MgCdZn₃O₅ (R3m); r²SCAN; computed energy gap: 0.72 eV
CsAlSiO₄ (P1); HSE06; computed energy gap: 5.73 eV
Sr₂HfCrO₆ (P4/mmm); PBEsol; computed energy gap: 0.00 eV
diamond (C), -0.5% [110] uniaxial strain; PBE0@PBE; computed energy gap: 5.88 eV; vs experiment: unstrained C (diamond, Fd-3m): band gap 5.4 eV (298 K)
AsI₃ (R3̄), external pressure of 4 GPa; B3PW91; computed energy gap: 2.89 eV; vs experiment: AsI3 (R-3) at ambient pressure: band gap 2.08 eV (293 K, indirect, optical absorption)
TlBiS₂ (P6₃/mmc); r²SCAN; computed energy gap: 0.66 eV; vs experiment: TlBiS2 (R-3m): band gap 0.4 eV
NiCuAl (I4mm), ε_biax = -1% in the (100) plane; RPBE; computed energy gap: 0.00 eV
TaNbP2 (Imm2), +1.5% shear strain between [010] and [100]; LAK; computed energy gap: 0.00 eV
Ag₂PdSn (Pmm2); PBE; computed energy gap: 0.00 eV
NbW₂MoO₈ (Cmmm); PBE; computed energy gap: 0.00 eV
SnO₂ (I4̄); PBE; computed energy gap: 2.28 eV; vs experiment: SnO2 (P42/mnm): band gap 3.47 eV (298 K)
ordered Mg₀.₅Zn₀.₅Se (R3̄m), external pressure of 1.5 GPa; PBE; computed energy gap: 0.33 eV
NbW (Cmmm), external pressure of 6 GPa; PBEsol; computed energy gap: 0.00 eV
YSc₂InN₄ (P2/m), ε_biax = +1.2% in the (001) plane; HSE06; computed energy gap: 1.86 eV
YNbO₄ (P4̄m2); GW (G0W0 from LDA); computed energy gap: 2.94 eV; vs experiment: YNbO4 (monoclinic fergusonite, C2/c): band gap 4.56 eV (powder, 300 K, diffuse reflectance)
InGa₅N₆ (P3m1); PBE0@PBE; computed energy gap: 2.61 eV
TiPBr (P6̄m2), ε_biax = +0.75% in the (0001) plane; rVV10; computed energy gap: 0.00 eV
ordered GaAs₀.₆Sb₀.₄ (R3m), external pressure of 4 GPa; r²SCAN; computed energy gap: 0.00 eV; vs experiment: GaAs0.6Sb0.4 (alloy, F-43m): band gap 0.95 eV (298 K, E0 transition; flash-evaporated films and bulk samples, optical measurement)
RuNiCu (Fmm2), external pressure of 5 GPa; PBE; computed energy gap: 0.00 eV
ordered NiS₀.₅Se₀.₅ (P6̄m2), external pressure of 1.5 GPa; PBE+SOC; computed energy gap: 0.00 eV
ordered Sc₀.₇₅Al₀.₂₅N (Pmmm); r2SCAN0; computed energy gap: 2.34 eV
GeSi₂ (P3m1); HSEsol; computed energy gap: 1.05 eV
VTaNb2N4 (P3m1); PBEsol; computed energy gap: 0.00 eV
4H-ZnS; PBEsol; computed energy gap: 1.96 eV; vs experiment: band gap 3.85 eV (4H)
Sc7GaN8 (C2/m); r²SCAN; computed energy gap: 0.61 eV
LiBaP (P6̄2m); HSE06@PBE; computed energy gap: 1.46 eV
KGaSTe (R3m); HSE06@PBE; computed energy gap: 1.62 eV
ordered Sn₀.₅Ge₀.₅Se (Pmc2₁), -4.5% [100] uniaxial strain; HSE06@PBE; computed energy gap: 0.92 eV
Sc3Al2InN6 (C2/m), +3% biaxial strain in the (001) plane; AM05; computed energy gap: 0.73 eV
MnSe (P4/nmm); rev-vdW-DF2; computed energy gap: 0.00 eV; vs experiment: MnSe (NaCl type, Fm-3m): band gap 2.5 eV
ordered Si₂.₅Ge₀.₅N₄ (Pm); mBJ; computed energy gap: 5.32 eV
GaSe, ultrathin sheet, with the lattice vectors of GaTe; HSE06@PBE; computed energy gap: 1.62 eV